Computed values

compound; symmetry; functional; bulk modulus B0 [GPa]; expt.
MgAgAs-type hafnium nickel tin; -; PBE+D3; 136; -
hcp holmium; -; revPBE+D3; 43; bulk modulus = 40.2 GPa (hcp, 300 K)
elpasolite cesium silver bismuth chloride; -; HSEsol; 29; -
potassium magnesium carbonate; R-3m, rhombohedral; DFT (r2SCAN); 65; bulk modulus = 57 GPa (single crystal, synchrotron single-crystal XRD in a diamond-anvil cell)
zircon-type terbium vanadate; -; PBE+D3; 135; bulk modulus = 122 GPa (zircon, powder, 300 K, high-pressure synchrotron XRD)
ThMn12-type titanium beryllide; -; revPBE+D3; 145; bulk modulus = 117 GPa
fcc nickel; -; PBEsol, Reuss's bound at 300 K, on the crystal relaxed again in that; 218; bulk modulus = 176 GPa (polycrystal, annealed, commercial purity)
cerium dialuminide; Fd-3m, cubic; PBEsol, Reuss's bound at 300 K, on the crystal relaxed again in that; 73; bulk modulus = 69 GPa